{"formula": "Li2TaNbO6", "sg": "R3", "case": "at a pressure of 4 GPa", "xc": "MACE-MPA-0 (machine-learned potential)", "cell volume per atom [Å3/atom]": 10.6}
{"formula": "FeNiB2", "sg": "Amm2", "case": "+2.4% uniaxial strain along [010]", "xc": "DFT-LDA", "cell volume per atom [Å3/atom]": 7.6}
{"formula": "SnC7", "sg": "P-43m", "xc": "DFT (PBEsol)", "cell volume per atom [Å3/atom]": 8.0}
{"formula": "SnCdSe2", "sg": "R-3m", "xc": "r2SCAN meta-GGA", "cell volume per atom [Å3/atom]": 25.2}
{"formula": "CdTeO4", "sg": "F-43m", "case": "at a pressure of 1.5 GPa", "xc": "DFT (PBEsol)", "cell volume per atom [Å3/atom]": 29.9}
{"formula": "SnGe2Se3", "sg": "C2/m", "case": "at a pressure of 6 GPa", "xc": "PET-OMat-S (machine-learned potential)", "cell volume per atom [Å3/atom]": 22.1}
{"formula": "TaCo2Ag", "sg": "P4/mmm", "xc": "DFT (PBEsol)", "cell volume per atom [Å3/atom]": 13.2}
{"formula": "Ta3Zn", "sg": "Pmm2", "xc": "MACE-MPA-0 (machine-learned potential)", "cell volume per atom [Å3/atom]": 17.3}
{"formula": "NiAgCu", "sg": "I4mm", "case": "at a pressure of 3 GPa", "xc": "DFT (PBEsol)", "cell volume per atom [Å3/atom]": 12.5}
{"formula": "W2MoO9", "sg": "Cmmm", "case": "-3% (010) biaxial strain", "xc": "PET-OMat-S (machine-learned potential)", "cell volume per atom [Å3/atom]": 14.7}
{"formula": "FeO", "sg": "I-4m2", "case": "at a pressure of 6 GPa", "xc": "DFT-LDA", "cell volume per atom [Å3/atom]": 9.4, "measured": "FeO (R-3m) at ambient pressure: volume 10.07 Å³/atom (8 K, diffraction)"}
{"formula": "In4TeSeS2", "sg": "P3m1", "xc": "r2SCAN+D3(BJ)+SOC", "cell volume per atom [Å3/atom]": 29.4}
{"formula": "ordered Ge0.5Si2.5N4", "sg": "R-3m", "case": "at a pressure of 3 GPa", "xc": "GFN1-xTB (tight binding)", "cell volume per atom [Å3/atom]": 9.1}
{"formula": "kesterite-type Cu2ZnSnSe4", "case": "under uniaxial strain of -1% in the [110] direction", "xc": "DFT (PBEsol)", "cell volume per atom [Å3/atom]": 22.6, "measured": "unstrained Cu2ZnSnSe4 (I-42m): volume 22.93 Å³/atom (diffraction)"}
{"formula": "CoPt2Si6", "sg": "I4/mmm", "xc": "AM05", "cell volume per atom [Å3/atom]": 14.6}
{"formula": "RuIr3Ni2Si3", "sg": "P3m1", "xc": "DFT (PBEsol)", "cell volume per atom [Å3/atom]": 14.1}
{"formula": "HfTiO4", "sg": "Pmmn", "case": "at 8 GPa", "xc": "DFT (PBEsol)", "cell volume per atom [Å3/atom]": 9.9}
{"formula": "Na3AsS4", "sg": "I-43m", "xc": "r2SCAN meta-GGA", "cell volume per atom [Å3/atom]": 21.7}
{"formula": "Fe", "sg": "Fm-3m", "xc": "rSCAN", "remark": "doubtful", "cell volume per atom [Å3/atom]": 10.0, "measured": "volume 11.58 Å³/atom (diffraction)"}
{"formula": "ordered Hg0.5Cd0.5Se", "sg": "P3m1", "xc": "DFT (PBEsol)", "cell volume per atom [Å3/atom]": 28.6}
{"formula": "MgZnO2", "sg": "R-3m", "case": "-3% biaxial strain in the (0001) plane", "xc": "r2SCAN meta-GGA", "cell volume per atom [Å3/atom]": 9.1}
{"formula": "Ga3AlN2As2", "sg": "Cmm2", "xc": "MACE-MPA-0 (machine-learned potential)", "remark": "doubtful: it relaxed to a cell whose proportions differ from the given one's by over 8%", "cell volume per atom [Å3/atom]": 16.6}
{"formula": "γ-CuI", "sg": "F-43m", "case": "at a pressure of 4 GPa", "xc": "PBEsol+U", "cell volume per atom [Å3/atom]": 25.0, "measured": "CuI (F-43m) at ambient pressure: volume 27.74 Å³/atom (diffraction)"}
{"formula": "Nb2O5", "sg": "Pbam", "case": "-0.75% (010) biaxial strain", "xc": "PET-OMat-S (machine-learned potential)", "cell volume per atom [Å3/atom]": 18.1, "measured": "unstrained Nb2O5 (C2/c): volume 11.91 Å³/atom (diffraction)"}
{"formula": "ordered Ge0.4Si0.6", "sg": "C2/m", "xc": "GFN1-xTB (tight binding)", "cell volume per atom [Å3/atom]": 22.9}
{"formula": "MgZn2O3", "sg": "R3", "case": "+2.4% (0001) biaxial strain", "xc": "rigid-ion Morse (force field)", "cell volume per atom [Å3/atom]": 11.8}
{"formula": "AgAlTe2", "sg": "I-42d", "case": "under uniaxial strain of +3% in the [100] direction", "xc": "r2SCAN meta-GGA", "cell volume per atom [Å3/atom]": 30.9, "measured": "unstrained AgAlTe2 (I-42d): volume 29.31 Å³/atom (diffraction)"}
{"formula": "LaBiAl2O6", "sg": "I-42m", "case": "under uniaxial strain of +1.5% in the [100] direction", "xc": "PET-OMat-S (machine-learned potential)", "cell volume per atom [Å3/atom]": 11.1}
{"formula": "Hf3S4Se2", "sg": "P-3m1", "case": "+1.5% biaxial strain in the (0001) plane", "xc": "PBE+D3(BJ)", "cell volume per atom [Å3/atom]": 22.9}
{"formula": "ZnSnO3", "sg": "P2/c", "xc": "r2SCAN meta-GGA", "cell volume per atom [Å3/atom]": 11.1}
{"formula": "Mg5Zn2O7", "sg": "I4/mmm", "case": "under uniaxial strain of +2.4% in the [001] direction", "xc": "SevenNet-l3i5 (machine-learned potential)", "cell volume per atom [Å3/atom]": 9.9}
{"formula": "GaB5N6", "sg": "P-62m", "xc": "r2SCAN+D3(BJ)", "cell volume per atom [Å3/atom]": 9.6}